Computed values

Formula	Symmetry	Case	Theory	Remark	Magnetic moment [μ_B/atom]	measured
F6 Sr1 V1	R-3m, no. 166	-	PBEsol	-	0.12	-
Sr2MnO2Cl2	I4/mmm	-	r²SCAN	-	0.71	-
Co3 Ni1	Pm-3m, no. 221	at p = 1.5 GPa	HSE06	-	1.55	-
Co3 Ta1	I4/mmm, no. 139	-	PBEsol	-	0.50	-
Fe1 Ir5	Cmmm, no. 65	uniaxially strained by +2.4% along [100]	r²SCAN+SOC	-	0.00	-
Co4 Sc1 Zn1	F-43m, no. 216	-	PBEsol	-	0.73	-
Au1 Co1 Ga1 Ti1	I-4m2, no. 119	at p = 4 GPa	PBEsol	-	0.25	-
CoPt3	Pm-3m	-	optB86b-vdW	-	0.71	saturation moment per atom = 0.7 μB
Cr1 Ir3	Pm-3m, no. 221	(110)-plane biaxial strain: -0.75%	r²SCAN	-	0.34	-
W2CoIr3	R-3m	on the lattice of Nb2CoIr3	AM05	-	0.24	-
Fe1 I1 Na1 O6	P312, no. 149	-	SCAN	-	0.22	-
nickel(II) tungstate	P-1, no. 2	-	r²SCAN	not the ground state; doubtful: two programs disagree under PBEsol	0.33	-